{"compound": "CsAgO", "space_group": "I4/mmm, #139", "method": "LDA", "calculated lowest direct bandgap [eV]": 1.424}
{"compound": "β-Si3N4", "space_group": "P63/m", "system": "started as P63", "method": "rSCAN", "calculated lowest direct bandgap [eV]": 5.131, "expt.": "Si3N4 (cubic spinel, Fd-3m): band gap 4.8 eV (powder, soft X-ray absorption and emission spectroscopy)"}